Calculations on gamma-MoC (P-6m2) with DFT (PBEsol) (remark: doubtful: it includes the strain energy of another functional's geometry) yield a ΔHf of -0.22 eV atom⁻¹. When it is measured, the formation enthalpy is -8.4 kJ/mol (simple hexagonal, 298 K).
Calculations on W3Fe3Ge2 (No. 47) with rSCAN (remark: doubtful: it includes the strain energy of another functional's geometry) yield a ΔHf of 0.20 eV atom⁻¹.
With optB88-vdW, we obtain for MoAl5 (P6322) (remark: doubtful: it includes the strain energy of another functional's geometry) a ΔHf of -0.21 eV atom⁻¹.
With DFT-LDA, we obtain for InBiPCl (No. 160) (remark: doubtful: it includes the strain energy of another functional's geometry) a ΔHf of -0.38 eV atom⁻¹.
With DFT (PBEsol), we obtain for TiNb5C3N3 (No. 8) (remark: doubtful: it includes the strain energy of another functional's geometry) a ΔHf of -1.16 eV atom⁻¹.
Calculations on 2H-gallium antimonide with r2SCAN meta-GGA yield a ΔHf of -0.22 eV atom⁻¹. In the lab, GaSb (F-43m) shows a formation enthalpy of -41.8 kJ/mol (298 K).
Calculations on alpha-lead(II) fluoride with DFT (PBEsol) yield a ΔHf of -2.31 eV atom⁻¹. When PbF2 (Pnma) is measured, the formation enthalpy is -2.294 eV/atom (orthorhombic).
With DFT-LDA, we obtain for tetragonal scheelite BVO (remark: doubtful: it includes the strain energy of another functional's geometry) a ΔHf of -2.13 eV atom⁻¹.
With DFT (PBE), we obtain for Sc2GaN3 (No. 164) (remark: doubtful: it includes the strain energy of another functional's geometry) a ΔHf of -1.25 eV atom⁻¹.
Calculations on YInAl2O6 (No. 44) with DFT (PBE) yield a ΔHf of -2.75 eV atom⁻¹.
With DFT (PBEsol), we obtain for ordered Sc0.6Ga0.4N (No. 12) a ΔHf of -1.28 eV atom⁻¹.
Calculations on Sc3CuAu2Si3 (No. 38) with vdW-DF2 yield a ΔHf of -0.54 eV atom⁻¹.
With PET-OMAD-S+D3(BJ) (machine-learned potential), we obtain for ordered In0.75Ga0.25As (No. 156) a ΔHf of -0.14 eV atom⁻¹.
Calculations on ordered AlP0.5As0.5 (No. 160) with DFT (PBE) yield a ΔHf of -0.55 eV atom⁻¹.
With DFT (PBEsol), we obtain for lead(II) bromide (PbBr2) (No. 136) a ΔHf of -1.02 eV atom⁻¹. In experiments on PbBr2 (Pnma), the formation enthalpy is -66.5 kcal/mol (298.15 K, 3rd law analysis, electromotive force).
With SevenNet-0 (machine-learned potential), we obtain for ordered Ge0.5Si0.5O2 (No. 14) a ΔHf of -2.13 eV atom⁻¹.
Calculations on In6Ga4P6Sb3As (No. 6) with DFT (PBE) yield a ΔHf of -0.18 eV atom⁻¹.
With DFT-LDA, we obtain for Y4P2Se3 (No. 187) a ΔHf of -1.40 eV atom⁻¹.
Calculations on ordered CdS0.25Se0.75 (No. 8) with r2SCAN+D3(BJ)-ATM (remark: doubtful: it includes the strain energy of another functional's geometry) yield a ΔHf of -0.76 eV atom⁻¹.
With DFT (PBE), we obtain for KNaTa2O6 (No. 146) a ΔHf of -2.63 eV atom⁻¹.
Calculations on Hf2Sn3S5Se5 (P3m1) with PBE+D3(BJ) yield a ΔHf of -0.89 eV atom⁻¹.
With DFT (PBE), we obtain for ordered Hf0.5Ti0.5O2 (No. 119) (remark: doubtful: it includes the strain energy of another functional's geometry) a ΔHf of -3.28 eV atom⁻¹. As measured, HfTiO4 (orthorhombic alpha-PbO2 type, disordered, Pbcn) has a formation enthalpy of -2034 kJ/mol (powder, 298 K, oxide-melt solution calorimetry with tabulated oxide enthalpies).
With DFT (PBE), we obtain for BaCO3 (C2/m) (remark: doubtful: it includes the strain energy of another functional's geometry) a ΔHf of -2.26 eV atom⁻¹. As measured, BaCO3 (Pnma) has a formation enthalpy of -2.521 eV/atom (298 K).
With PET-OMAD-S (machine-learned potential), we obtain for InGaAl4P6 (No. 21) a ΔHf of -0.47 eV atom⁻¹.